Calculated properties

| Crystal | Space group | observed | Method | Theoretical band gap E_g [eV] |
|---|---|---|---|---|
| B2S3 | No. 148 | B2S3 (phase not stated): band gap 3.7 eV | HSE | 1.78 |
| Gd8RuTa7O32 | C2 | - | r²SCAN | 1.38 |
| BPH | P3m1 | - | HSE | 2.81 |
| AlSi2C2N | No. 36 | - | r2SCAN+rVV10 | 3.46 |
| TiBa2O4 | No. 42 | - | HSE | 3.63 |
| Cs4KAu4Br | P4/mmm | - | HSE | 0.73 |
| Nb2O3 | R-3 | - | HSE | 0.49 |
| Be4SrO5 | No. 31 | - | HSE | 4.97 |
| Cd11Si4O18F2 | No. 99 | - | HSE | 2.57 |
| Ag2ZnBr4 | Fd-3m | - | HSE | 2.71 |
| Bi4O7 | No. 2 | band gap 1.82 eV (powder, UV-vis diffuse reflectance) | DD-r2SCANH with spin-orbit coupling | 2.74 |
| Ga7As3O18 | No. 14 | - | G0W0 with spin-orbit coupling | 4.51 |
| PbF3 | No. 148 | - | HSE06+D3 | 3.87 |
| HfNb4O8 | P63/mmc | - | HSE | 1.55 |
| MgNiAl6V8O32 | R3 | - | r2SCAN+rVV10 | 1.34 |
| kesterite SnZnCuAgSe4 | - | SnZnCuAgSe4 (alloy, I-4): band gap 1.12 eV (film) | r2SCAN+rVV10 | 0.11 |